Computed values

r2SCAN meta-GGA predicts that tetragonal O8PVY2 [I-4m2, #119] (-3% biaxial strain in the (001) plane) has a computed minimum direct band gap of 3.371 eV.

DFT (PBEsol) predicts that A-type Lu2O3 [P-3m1, #164] has a computed minimum direct band gap of 3.467 eV. Experimentally, Lu2O3 (cubic, Ia-3) has a band gap of 5.8 eV.

HSE06+D3(BJ) predicts that Cs3Bi [Fm-3m] has a computed minimum direct band gap of 1.177 eV.

HSE06@PBE gives 6H-SiC [P63mc] a computed minimum direct band gap of 4.189 eV. Experimentally, SiC (3C, F-43m) has a smallest direct gap of 6.0 eV (298 K).

HSE03 gives a two-dimensional structure of ordered W0.5Mo0.5Te2 a computed minimum direct band gap of 1.511 eV.

HSE06@PBE predicts that tetragonal O4SiZr [I4_1md, #109] has a computed minimum direct band gap of 5.091 eV.

HSE06@PBE gives rhombohedral BiCsF6 [R-3, #148] a computed minimum direct band gap of 5.067 eV.

HSE06@PBE gives SiGeO4 [I41md] (+1% uniaxial strain along [001]) a computed minimum direct band gap of 4.895 eV.

r2SCAN meta-GGA predicts that La5YO9 [P3m1] (+6.75% shear strain between [0001] and [1-100]) has a computed minimum direct band gap of 4.269 eV.

PBE0@PBE predicts that tetragonal Ba4O15PbSn5 [P4/mmm, #123] (+6.75% shear strain between [100] and [001]) has a computed minimum direct band gap of 3.597 eV.

HSE06@PBE gives cubic CsGaO2 [Fd-3m, #227] (at 15 GPa) a computed minimum direct band gap of 5.977 eV.

DFT (PBE) gives hexagonal Br2ClTl3 [P-6m2, #187] (+1.12% shear strain between [0001] and [1-100]) a computed minimum direct band gap of 1.840 eV.

DFT (PBEsol) gives alpha-quartz SiO2 [P3221] (-1.2% biaxial strain in the (0001) plane) a computed minimum direct band gap of 6.027 eV. Experiment gives unstrained SiO2 (P42/mnm) an optical gap of 8.75 eV (single crystal, 290 K, optical absorption threshold).

r²SCAN+D3(BJ) gives stannite CdCu2GeSe4 a computed minimum direct band gap of 0.165 eV. As measured, CdCu2GeSe4 (I-42m) has a band gap of 1.2 eV (tetragonal stannite, single crystal, 300 K, optical absorption).

RPBE predicts that SrCdPCl [Pmm2] (remark: doubtful: the gap is so narrow that the bands may be crossed or inverted) has a computed minimum direct band gap of 0.509 eV.

PBE0 predicts that cubic Na2O [Pn-3m, #224] (on the lattice of Ag2O) has a computed minimum direct band gap of 2.760 eV.

HSE06@PBE predicts that monoclinic Cl2N2Pb2Si [C2/m, #12] has a computed minimum direct band gap of 3.097 eV.

HSE06@PBE gives tetragonal BaHfO6PbZr [I-4, #82] a computed minimum direct band gap of 5.067 eV.

HSE03 gives wurtzite AlP [P63mc] a computed minimum direct band gap of 2.956 eV. When AlP (F-43m) is measured, the smallest direct gap is 3.56 eV (300 K).

HSE06@PBE predicts that β-GaSe [P63/mmc] (+0.8% biaxial strain in the (0001) plane) has a computed minimum direct band gap of 1.394 eV. In the lab, unstrained GaSe (P63/mmc) shows a smallest direct gap of 1.97 eV (powder, diffuse reflectance).

DFT (PBEsol) predicts that tetragonal O6SnSr2Ti [P4/mmm, #123] (at 3 GPa) has a computed minimum direct band gap of 3.096 eV.

PBE0 gives orthorhombic O9Ta2Te2 [Fdd2, #43] a computed minimum direct band gap of 5.061 eV.

HSE06@PBE predicts that Ga2PAs [P3m1] has a computed minimum direct band gap of 1.800 eV. Experimentally, GaP0.5As0.5 (alloy, F-43m) has a smallest direct gap of 2.04 eV (polycrystal, 1e+17 carriers per cm³, 300 K, electroreflectance).

WC predicts that rhombohedral Ge2N4Ti [R3m, #160] has a computed minimum direct band gap of 1.333 eV.

r2SCAN meta-GGA predicts that TaNbS5 [Pmm2] has a computed minimum direct band gap of 1.181 eV.

HSE06@PBE gives tetragonal HfO4Si [I4_1/amd, #141] a computed minimum direct band gap of 7.895 eV.

AM05 predicts that LiCaP [P-62m] (+2% biaxial strain in the (0001) plane, other dimensions held) has a computed minimum direct band gap of 1.329 eV.

RPBE predicts that cubic CaS [Fm-3m, #225] (on the lattice of CaSe) has a computed minimum direct band gap of 3.672 eV. As measured, unstrained CaS (Fm-3m) has a smallest direct gap of 5.34 eV.

r2SCAN meta-GGA predicts that monoclinic ordered Mg0.5Zn0.5O [Cm, #8] (at 12 GPa) has a computed minimum direct band gap of 2.717 eV. Measurements on Mg0.5Zn0.5O (alloy, P63mc) find a band gap of 4.5 eV (film).

DFT (PBE) gives orthorhombic BiKO6Ti2 [Amm2, #38] a computed minimum direct band gap of 2.963 eV. Measurements on K0.5Bi0.5TiO3 (alloy, P4mm) find an optical gap of 3.01 eV (ceramic, direct-gap Tauc plot, UV-visible Tauc plot).

HSE06@PBE predicts that PbSrZr2O6 [Cmmm] has a computed minimum direct band gap of 4.212 eV.

DFT (PBEsol) predicts that ilmenite CdO3Ti [R-3, #148] has a computed minimum direct band gap of 3.117 eV. Measurements on CdO3Ti (R-3) find a band gap of 4.0 eV (film, 151.04 nm, UV-Vis transmission).